DFT results

crystal, symmetry, system, method, calculated smallest direct gap [eV], measured
monoclinic ZrO2, "P2_1/c, no. 14", -, DFT (LDA), 3.632, "smallest direct gap 5.3 eV (monoclinic, electron energy loss spectroscopy)"
YIn2GaO6, R3, -, r²SCANh, 3.554, -
α-WO3, "P4/ncc, no. 130", -, DFT-PBEsol, 1.066, "WO3 (P21/c): smallest direct gap 3.5 eV (direct optical gap, photoelectrochemical)"
HfSiO4, "P-6m2, no. 187", +2% biaxial strain in the (10-10) plane, r²SCAN+D3(BJ)-ATM, 5.211, -